Simulation summary

When Ba5Mg4Ga (space group No. 123) is calculated with r2SCAN, the cell volume per atom is 40 Å3/atom.

When Sr2AgAl (space group P21/m) is calculated with PBEsol, the cell volume per atom is 32 Å3/atom.

When Cs2RbMnO4 (space group No. 44) is calculated with r2SCAN, the cell volume per atom is 23 Å3/atom.

We ran PBEsol on Li2RuSnO6 (space group No. 34) and found that its cell volume per atom is 11 Å3/atom.

We ran r2SCAN on Cd2OTe (space group No. 122) and found that its cell volume per atom is 24 Å3/atom.

When AuZn2Ga (space group No. 123) is calculated with r²SCAN+SOC, the cell volume per atom is 16 Å3/atom.

When CuCd2GaS4 (space group No. 8) is calculated with r2SCAN, the cell volume per atom is 22 Å3/atom.

When MoPt2Si3 (space group No. 26) is calculated with r2SCAN, the cell volume per atom is 15 Å3/atom. In the lab, it shows a volume of 14.57 Å³/atom (293 K, diffraction).